formula & space group & system & functional & remark & result & observed \\
\hline
GaTaC$_{2}$ & P6$_{3}$mc & - & PBE & - & V/N 14.0 Å³ per atom & - \\
SbFeO3 & R3c & +1% biaxial strain in the (0001) plane, other dimensions held & LDA+U & - & magnetic moment 0.00 μB per atom & - \\
rutile VO$_{2}$ & P4$_{2}$/mnm & -1.2% biaxial strain in the (110) plane & PBEsol & - & V/N 9.4 Å³ per atom & unstrained VO2 (P42/mnm): volume = 9.77 Å³/atom (diffraction) \\
W$_{3}$MoIr$_{2}$Cu$_{2}$ & Pm & +3% biaxial strain in the (010) plane, other dimensions held & r2SCAN & - & N(E) within ~0.2 eV of E$_{F}$ 0.730 states/eV per atom; strain energy 48.64 meV per atom; average in-plane stress (tensile positive) 16.70 GPa & - \\
Zn$_{2}$SnSe$_{2}$Te & I4/mmm & - & r2SCAN & - & theoretical electronic band gap 0.00 eV & - \\
2H-AgCoO$_{2}$ & - & - & PET-OMat-S (machine-learned potential) & - & lowest Γ-point phonon frequency excluding acoustic modes (imaginary reported as negative) 42.02 cm⁻¹ & - \\
Ta3NbO10 & Amm2 & - & r2SCAN & - & conduction-band effective mass 0.91 m₀ & - \\
InSc$_{3}$SeTe$_{5}$ & - & sheet, on the lattice of BiSc3SeTe5 & PBEsol & doubtful & electronic DOS g(E$_{F}$) 0.268 states/eV per atom & - \\
CoNi$_{7}$Ge$_{4}$Si$_{4}$ & Pm & - & SevenNet-0 (machine-learned potential) & - & isotropic shear modulus μ (Hill approximation) 35.78 GPa; Young's modulus (Voigt–Reuss–Hill average) 99.55 GPa; Poisson's ratio (Hill) 0.391; polycrystalline longitudinal elastic wave velocity v$_{l}$ 5.322 km/s; aggregate shear-wave velocity V$_{S}$ 2.252 km/s; Debye temperature (elastic) 323.7 K & - \\
VMoTe4 & - & sheet, on the lattice of WMoTe4 & BLYP & doubtful & workfunction 4.61 eV & - \\
CaCdCo$_{4}$O$_{8}$ & F$\bar{4}$3m & - & PBE & - & lattice parameter a 8.456 Å; theoretical density 5.671 g/cm³; average nearest-neighbor distance 1.972 Å; minimum distance from Cd to its nearest neighbors 2.144 Å; maximum first-shell bond length around cadmium 2.144 Å & - \\
InGa$_{6}$AlN$_{8}$ & Pm & -1% biaxial strain in the (010) plane & PBEsol & - & V/N 11.6 Å³ per atom & - \\
Ge$_{4}$SeTe$_{3}$ & C2/m & - & r2SCAN & - & heat of formation -0.02 eV per atom & - \\
hexagonal WN & P$\bar{6}$m2 & - & PW91 & - & heat of formation -0.12 eV per atom & formation enthalpy = -24.5 kJ/mol (δ, WC-type, 298 K) \\
Na & Im-3m & at 2 GPa & PET-OMat-S (machine-learned potential) & - & V/N 30.8 Å³ per atom & Na (Im-3m) at ambient pressure: volume = 37.71 Å³/atom (5 K, diffraction) \\
SnTiS$_{2}$Se$_{2}$ & - & sheet & RPBE & - & N(E) within ~0.2 eV of E$_{F}$ 0.207 states/eV per atom & - \\
CdHgBe$_{2}$S$_{4}$ & P3m1 & - & PBE & - & theoretical E$_{g}$ (direct) 1.211 eV & - \\
ScBi$_{2}$FeO$_{6}$ & R3 & +2.25% biaxial strain in the (0001) plane, other dimensions held & HSE06 & not the ground state & largest local spin magnetic moment μ$_{spin}$ 3.993 μB & - \\
NiCoB$_{2}$ & I$\bar{4}$m2 & - & PET-OMat-S (machine-learned potential) & without LO-TO splitting & highest-frequency Γ mode without LO–TO splitting 741 cm⁻¹ & - \\
L10 NiCu & - & +4.5% biaxial strain in the (100) plane & EAM (force field) & - & strain energy 40.88 meV per atom; average in-plane stress (tensile positive) 12.00 GPa & - \\
BaO & P6$_{3}$/mmc & - & PBE & - & theoretical density 5.056 g/cm³; average nearest-neighbor distance 2.627 Å; lattice parameter a 4.549 Å; c-axis lattice parameter 5.619 Å; shortest interatomic distance involving Ba 2.627 Å & BaO (rock salt, Fm-3m): density = 5.992 g/cm³ (298 K, X-ray density) \\
α-Si$_{3}$N$_{4}$ & P31c & +0.5% biaxial strain in the (0001) plane & PBE & - & lattice parameter a 7.848 Å; c-axis lattice parameter 5.645 Å; theoretical density 3.094 g/cm³; average nearest-neighbor distance 1.743 Å; minimum distance from N to its nearest neighbors 1.736 Å; maximum first-shell bond length around nitrogen 1.763 Å & unstrained Si3N4 (hexagonal, P31c): a = 7.748, c = 5.618 Å (298 K, hexagonal form with the longer c axis); unstrained Si3N4 (α hexagonal, P31c): density = 3.18 g/cm³ (theoretical density) \\
PtVSi & F-43m & - & PBEsol & - & bulk elastic modulus 181 GPa & - \\
GaAlAsP & Cm & -1.5% uniaxial strain along [100] & HSE06@PBE & - & theoretical electronic band gap 1.99 eV & - \\
PtAu & P4/mmm & -0.5% biaxial strain in the (110) plane & revPBE & - & V/N 17.1 Å³ per atom & - \\
MnZn$_{4}$ & Im$\bar{3}$m & +2% uniaxial strain along [001] & PBEsol & not the ground state & V/N 18.0 Å³ per atom & - \\
L12 Ni$_{3}$Fe & - & - & PW91 & - & elastic constant C$_{12}$ 155.8 GPa; elastic constant C$_{44}$ 128.3 GPa; largest local spin magnetic moment μ$_{spin}$ 2.851 μB; Poisson's ratio (Hill) 0.292; polycrystalline longitudinal elastic wave velocity v$_{l}$ 6.089 km/s; aggregate shear-wave velocity V$_{S}$ 3.299 km/s & C12 = 148 GPa (298 K), C44 = 124 GPa (298 K), ordered moment = 3.1 μB (single crystal, for Fe, 300 K, atomically ordered, neutron scattering) \\
rocksalt RbI & Fm$\bar{3}$m & - & r2SCAN & - & orientationally averaged effective hole mass (harmonic average) 1.215 m₀; melting temperature T$_{m}$ 811.8 K & melting point = 913 K (NaCl structure) \\
HfTa & Cmmm & - & MACE-MPA-0 (machine-learned potential) & doubtful: it relaxed to a cell whose proportions differ from the given one's by over 8% & V/N 20.0 Å³ per atom & - \\
W$_{2}$Mo$_{2}$S$_{7}$Se & Cm & +1% uniaxial strain along [001], other dimensions held & MACE-MPA-0+D3(BJ) (machine-learned potential) & - & strain energy 1.391 meV per atom; longitudinal stress in uniaxial tension (+) or compression (−) 2.428 GPa & - \\
CsKRuF$_{6}$ & F$\bar{4}$3m & - & CHGNet 0.3.0 (machine-learned potential) & - & V/N 19.0 Å³ per atom & - \\
HfTiSi2 & P21/m & +1.6% biaxial strain in the (001) plane & PBE & - & N(E) within ~0.2 eV of E$_{F}$ 0.275 states/eV per atom & - \\